Volume, by material and method

K2NHS2O7 (P21/c)
- calculated, r2SCAN: 14.97 Å³/atom
- lab: 14.99 Å³/atom (diffraction)

C8H9N3O (P-1)
- calculated, r²SCAN+rVV10: 8.97 Å³/atom
- lab: 9.58 Å³/atom (200 K, diffraction)

Bi5O7I (Ibca)
- calculated, r²SCAN+D4: 19.46 Å³/atom
- calculated, r2SCAN: 20.04 Å³/atom
- calculated, r²SCAN+rVV10: 19.14 Å³/atom
- lab: 19.24 Å³/atom (diffraction)

Na2SO4-III
- calculated, AM05: 12.72 Å³/atom
- calculated, LDA+U: 11.66 Å³/atom
- calculated, HSE06: 12.61 Å³/atom
- calculated, PET-MAD-S 1.6 (machine-learned potential): 12.25 Å³/atom
- calculated, PBEsol: 12.47 Å³/atom
- calculated, PBE: 13.07 Å³/atom
- calculated, r2SCAN: 12.31 Å³/atom
- calculated, MACE-MPA-0 (machine-learned potential): 13.18 Å³/atom
- lab: 12.57 Å³/atom (diffraction)

C6H16F6N2OTi (P-1)
- calculated, r²SCAN+rVV10: 8.04 Å³/atom
- lab: 8.62 Å³/atom (293 K, diffraction)

C3H2AgN3O3 (P21/c)
- calculated, r²SCAN+rVV10: 10.39 Å³/atom
- lab: 10.84 Å³/atom (123 K, diffraction)

BaEr2CoO5 (Pnma)
- calculated, r²SCAN+U: 13.44 Å³/atom
- lab: 13.63 Å³/atom (diffraction)

C33H20 (I-4)
- calculated, r²SCAN+rVV10: 10.51 Å³/atom
- lab: 11.39 Å³/atom (293 K, diffraction)

hP12-WB2
- calculated, PBEsol: 9.06 Å³/atom
- calculated, SevenNet-l3i5 (machine-learned potential): 9.282 Å³/atom
- calculated, PBE0: 9.06 Å³/atom
- calculated, HSE06: 9.06 Å³/atom
- calculated, LAK: 9.27 Å³/atom
- calculated, r2SCAN: 9.13 Å³/atom
- calculated, PBE: 9.231 Å³/atom
- calculated, LDA: 8.89 Å³/atom
- lab: 8.91 Å³/atom (diffraction)

CH4N6 (P21/c)
- calculated, r²SCAN+rVV10: 8.94 Å³/atom
- lab: 9.62 Å³/atom (293 K, diffraction)

mawbyite (PbFe2(AsO4)2(OH)2)
- calculated, PBE: 12.05 Å³/atom
- calculated, r2SCAN: 11.57 Å³/atom
- calculated, PET-OMat-S (machine-learned potential): 12.08 Å³/atom
- calculated, r²SCAN+U: 11.62 Å³/atom
- lab: 11.50 Å³/atom (diffraction)

HgAs2O6 (P-31m)
- calculated, r2SCAN: 11.5 Å³/atom
- calculated, HSE06: 11.45 Å³/atom
- calculated, PBE: 12.09 Å³/atom
- calculated, LDA: 11.24 Å³/atom
- calculated, revPBE: 12.4 Å³/atom
- calculated, vdW-DF: 12.78 Å³/atom
- calculated, RPBE: 12.75 Å³/atom
- calculated, PBEsol: 11.61 Å³/atom
- lab: 11.28 Å³/atom (293 K, diffraction)